Computed values

With PBE+U, we obtain for V2ReO6 in P42/mnm a volume of 11 Å³/atom. Calculations on NaPbZrNbO6 in F-43m with DFT-PBE yield a calculated smallest direct gap of 2.479 eV. Calculations on monoclinic Mn2PI in No. 8 with DFT-PBE (remark: doubtful) yield a mean electron effective mass of 0.78 m_e. With DFT-PBE, we obtain for tetragonal ordered Ba0.5Sr0.5TiO3 in No. 123 (uniaxially strained by +3% along [001]) a mean electron effective mass of 0.59 m_e. Calculations on monoclinic W3SnSe5Te3 in No. 6 (uniaxially strained by -3% along [010]) with vdW-DF2 yield a density of states within about 0.4 eV of the Fermi level of 0.279 states/eV per atom. Calculations on triclinic Al2Ge4O11 in No. 2 (uniaxially strained by +0.5% along [010]) with rev-vdW-DF2 yield a mean electron effective mass of 0.43 m_e. Calculations on hexagonal MnNiP in No. 189 (-1.5% equibiaxial strain in (0001)) with DFT (LDA) yield a spin polarisation near the Fermi level of -23.79 %, a largest spin moment on one atom of 1.863 μB and an energy relative to the unstrained cell of 5.011 meV/atom. With LDA (VWN), we obtain for trigonal PtSTe in No. 156 (remark: doubtful) a mean Fermi velocity of 4.626 10⁵ m/s. With DFT-PBEsol, we obtain for orthorhombic Rb2Zn3GeAs4 in No. 21 ((001)-plane biaxial strain: +2%, cell clamped out of plane) an energy relative to the unstrained cell of 3.277 meV/atom and a mean in-plane stress, positive in tension of 1.182 GPa. Calculations on hexagonal CrNbS4 in No. 187 (at 2 GPa) with DFT (r2SCAN) (remark: doubtful) yield a calculated band gap of 0.0 eV. Calculations on orthorhombic Ni3AgCu2Bi2 in No. 25 with PET-OMat-S (machine-learned potential) yield a lowest optical phonon at the zone centre (negative if imaginary) of 32.02 cm⁻¹. Calculations on a sheet of HfSnSe2Te2 with DFT (r2SCAN) yield a mean distance to the nearest neighbour of 2.739 Å, a height between the outermost atoms of 3.355 Å, a lattice constant a of 3.858 Å, a lattice constant b of 7.012 Å and a mean distance from the Sn site to its 6 nearest neighbours of 2.871 Å. Calculations on monoclinic HfSSe in No. 11 with PBE+D3(BJ) yield a bulk modulus of 37 GPa. With DFT (r2SCAN), we obtain for FeB-type YPt a lattice constant a of 7.067 Å, a lattice constant b of 4.493 Å, a lattice constant c of 5.564 Å, a density of 10.68 g/cm³, a mean distance to the nearest neighbour of 2.882 Å and a shortest distance from Pt to its first shell of neighbours of 2.882 Å. With DFT (LDA), we obtain for hexagonal WSSe in No. 187 a calculated band gap of 0.8 eV. As measured, WSSe (P3m1) has an optical gap of 1.89 eV (film, 1 layer, 4 K, reflectance contrast and photoluminescence). With PET-OMAD-S (machine-learned potential), we obtain for MgIr2O4 in Fd-3m (+1% biaxial strain in the (001) plane) an energy relative to the unstrained cell of 1.435 meV/atom and a mean in-plane stress, positive in tension of 1.894 GPa.